First-principles data

With revTPSS, we obtain for In4GaP3As2 (space group Imm2) a computed smallest direct gap of 0.310 eV. Calculations on Li2ZnBr2I2 (space group P1, triclinic) with optB88-vdW yield a computed smallest direct gap of 3.310 eV. With M08-HX, we obtain for LaInCu2Te4 (space group P2/m) a computed smallest direct gap of 2.662 eV and a median energy of the optical transitions of 6.134 eV. Calculations on Ge2H12B2N2 (space group P2_1/c, monoclinic) (at 1 GPa) with LC-ωPBE yield a computed smallest direct gap of 10.03 eV. Calculations on TeAsI (space group P3m1, trigonal) with rev-vdW-DF2 yield a computed smallest direct gap of 1.050 eV. With M06, we obtain for MoO3-II (-1% biaxial strain in the (001) plane) a computed smallest direct gap of 4.898 eV and a median energy of the optical transitions of 8.204 eV. Experimentally, MoO3 (orthorhombic alpha-MoO3, Pnma) has a smallest direct gap of 3.2 eV (nanostructure, diffuse reflectance spectroscopy). Calculations on Rb4ZnCdPbSn (space group Cm, monoclinic) with mBJ yield a computed smallest direct gap of 0.776 eV. Calculations on P4Ta2O11 (space group P-1) with HSE12s yield a computed smallest direct gap of 3.379 eV.